Computed values

r2SCAN gives C3GeSi4Sn2 in No. 8 a mass density of 4.928 g/cm^3, a mean distance to the closest neighbouring atom of 2.075 Å, a unit-cell parameter a of 20.04 Å, a cell length b of 3.225 Å, a unit cell dimension c of 4.905 Å and an angle β between the conventional lattice vectors a and c of 102.9 degrees.
HSEsol gives the (010) surface of Ga3NP2 in Imm2 (21.9 Å film) (remark: doubtful: it includes the strain energy of another functional's geometry) a surface energy per unit area of 1.0 J/m^2.
HSE06 gives the (11-20) surface of Ir7Rh2 in P-31m (4.7 Å film) a work function φ of 5.3 eV.
vdW-DF3-opt1 gives a (10-10) slab of GeRhTi in No. 194 (11.2 Å thick film) (remark: doubtful: it includes the strain energy of another functional's geometry) a surface energy per unit area of 2.1 J/m^2.
PBEsol predicts that the (11-20) surface of KScS2 in R-3m (9.5 Å film) has an EA of 2.9 eV.
optPBE-vdW gives O12PbSnSr8 in No. 148 a calculated band gap of 2.1 eV.
HSE06 predicts that a (010) slab of Ag2CdGeSeTe3 in No. 8 (8.8 Å thick film) has a calculated band gap of 1.4 eV.
r2SCAN predicts that neutral Pt on the Zr site in MnPt2Zr in No. 139 (simulation box of 32 atoms) has a mean density of states in a window of roughly ±0.4 eV centred on EF of 0.542 states/eV per atom, a spin polarisation in the vicinity of the Fermi level of -31.61 %, a M_tot per cell of 34.16 μ_B and a highest spin moment of any atom of 4.191 μ_B.
LDA predicts that Sn2SiGeS4Se4 in P1 has a calculated band gap of 0.2 eV.
PBEsol gives a substitutional Mn impurity at the Ti site in PdSiTi in No. 62 (doped with 25% manganese) a M_tot per cell of 2.969 μ_B and a highest spin moment of any atom of 3.035 μ_B.
MACE-MPA-0 (machine-learned potential) gives a substitutional Re impurity at the Mn site in Al4MnPd3 in No. 123 (1 out of 4) a ΔE_sub of 0.2 eV.
r2SCAN gives a (11-20) slab of CoIr2Zn in No. 160 (8.1 Å thick film) a mean density of states in a window of roughly ±0.2 eV centred on EF of 0.727 states/eV per atom, a spin polarisation in the vicinity of the Fermi level of -25.66 % and a highest spin moment of any atom of 2.174 μ_B.
r2SCAN predicts that C substituting for P (site 6 of 7) in Ga4Al4P7As in Cm (1 in 21) has a ΔE_sub of 2.6 eV.
r2SCAN gives a neutral Cu-on-Al antisite (site 1 of 4) in Co3Cu3Al8 in P-1 (28-atom cell, from the pure elements) an E_form of 1.3 eV.
vdW-DF2 gives PtSrZn in No. 194 (remark: doubtful: it includes the strain energy of another functional's geometry) a ΔEf of -0.9 eV atom⁻¹.
PBEsol gives CoPdMnNi in C2/m a magnetization M of 0.8 μB/atom.
Experimentally, K2NiF4 (I4/mmm) has a volume of 15.06 Å³/atom (diffraction). HSE06 gives Ruddlesden–Popper potassium tetrafluoronickelate(II) (remark: not the ground state) a V/N of 15 Å3/atom.
mBEEF gives Ba4Ca2GeSnTe8 in No. 12 (remark: doubtful) a reciprocal of the direction-averaged inverse hole effective mass of 0.825 m₀.
r2SCAN predicts that a (001) slab of AsRhSr in No. 198 (9.7 Å thick film) has a work function φ of 3.4 eV.
DD-r²SCANH gives a substitutional Ag impurity at the Se site in 2H β-gallium selenide (1 out of 16) a calculated occupied-unoccupied gap of 0.000 eV.
r2SCAN predicts that a neutral H interstitial defect in Al5RuTaTi in No. 123 (simulation box of 32 atoms) has a mean density of states in a window of roughly ±0.4 eV centred on EF of 0.571 states/eV per atom.
LDA gives Co3FePd in No. 63 a mean density of states in a window of roughly ±0.4 eV centred on EF of 1.199 states/eV per atom, a spin polarisation in the vicinity of the Fermi level of -30.34 % and a highest spin moment of any atom of 2.607 μ_B.
PBEsol predicts that a film, in (110) orientation, of Ag2RuSc3 (thickness ≈ 9 Å, indices referred to the ordered cell) has a calculated band gap of 0.0 eV.
HSE06 gives a substitutional In impurity at the Pd site (13-fold site) in BLa2Pd4Rh2 in No. 123 (1 out of 16) a mean density of states in a window of roughly ±0.4 eV centred on EF of 0.074 states/eV per atom.
PBEsol gives Cd substituting for Sn in U3Pt3Sn4 in I-43d (1 in 16) (remark: not the ground state) a unit-cell parameter a of 9.568 Å, a mean dopant–neighbour distance over the 3 closest atoms of 2.741 Å and a ΔV/V (per-atom volumes) of 0.396 %.
r2SCAN gives the (100) surface of CuAl8 in I4/mmm (8.4 Å film) a calculated band gap of 0.0 eV.
r2SCAN gives Co12MoTaTi2 in No. 42 (remark: doubtful) a mass density of 9.421 g/cm^3, a mean distance to the closest neighbouring atom of 2.424 Å, a unit-cell parameter a of 8.334 Å, a cell length b of 9.866 Å, a unit cell dimension c of 9.259 Å and a mean Mo–neighbor distance (12 nearest neighbors) of 2.584 Å.
As measured, BeSe (F-43m) has a band gap of 4.3 eV (adamantine, 300 K). HSE06 gives zinc-blende BeSe in F-43m a calculated maximum bandgap in the neighbourhood of the Fermi energy of 3.489 eV and a calculated occupied-unoccupied gap of 3.489 eV.
AM05 predicts that CoCuNiTi in No. 99 (remark: doubtful: it includes the strain energy of another functional's geometry) has a ΔEf of -0.2 eV atom⁻¹.
HSE12 gives a (100) slab of InRh3 in No. 59 (6.8 Å thick film) a mean density of states in a window of roughly ±0.2 eV centred on EF of 0.523 states/eV per atom.
HSE06 gives M'-gadolinium tantalate a highest spin moment of any atom of 6.843 μ_B.
EAM (force field) predicts that the (11-20) surface of PtNi6 in R-3m (5.1 Å film) has a surface energy per unit area of 2.2 J/m^2.